Simulation summary

According to DFT (LDA), CaCdPH in #186 has a calculated largest energy gap near the Fermi level of 0.985 eV and a calculated E_LUMO − E_HOMO of 0.985 eV. At the DFT (PBEsol) level, As substituting for Si (site 2 of 3) in Sr2Pd3ZnSi4 in P-4m2 (25% As) shows a DOS near EF (about ±0.4 eV) of 0.423 states/eV per atom. At the DFT (LDA) level, a sheet of GeSb2Se4 in R3m (1 layer) (remark: doubtful) shows an E_vac − E_VBM of 5.69 eV. At the r2SCAN+SOC level, Ti2W2N3 in #139 shows a DOS near EF (about ±0.4 eV) of 0.351 states/eV per atom. According to DFT (PBEsol), a substitutional indium impurity at the cadmium site (In_{Cd}) in CdHg2Zn2S5 in #160 (1 of 4 replaced) has an energy of substitution of 0.63 eV. At the r2SCAN+SOC level, a (010)-oriented surface of Ti5Ge in #65 (film 19.1 angstroms in thickness) shows an electron work function of 4.59 eV. According to hybrid DFT (HSE06), a substitutional hafnium impurity at the calcium site (Hf_{Ca}) in scheelite-type CaMoO4 in #88 (1 of 4 replaced) has a calculated largest energy gap near the Fermi level of 2.797 eV, a calculated E_LUMO − E_HOMO of 1.369 eV and a total magnetic moment per cell of 2 μB. Experiment gives undoped CaMoO4 (tetragonal scheelite, I41/a) a band gap of 3.79 eV (powder, UV-vis diffuse reflectance). According to MS-PBEl, a substitutional tantalum impurity at the scandium site (Ta_{Sc}) in BaSc2S3 in #164 (1 of 8 replaced) has an energy of substitution of 3.61 eV. At the DFT (r2SCAN) level, a neutral carbon monovacancy (V_{C}) in Al2CO in #115 (32-atom supercell, referenced to the pure elements) shows a formation enthalpy of 3.10 eV. According to optPBE-vdW, Ni substituting for Zn in LaPdZnGe2 in I-4m2 (1 in 5) has an energy of substitution of -0.24 eV. At the DFT (PBEsol) level, a substitutional silicon impurity at the arsenic site (Si_{As}) in MgNi2AsO6 in #146 (1 of 4 replaced) shows an energy of substitution of -4.05 eV. According to MACE-MPA-0+D3(BJ) (machine-learned potential), Mg2Zn4InGa3O12 in Pm has a Voigt–Reuss–Hill shear modulus of 40.39 GPa, a VRH Young's modulus of 110.9 GPa, a maximum phonon frequency at Γ (simulation cell) of 786.9 cm-1, an energy relative to the composition-weighted average of MgZn2In2O6 and MgZn2Ga2O6 in their R3m forms of 41.53 meV per atom, a Poisson's ratio (Hill) of 0.373 and a vL (polycrystal) of 6.134 km/s.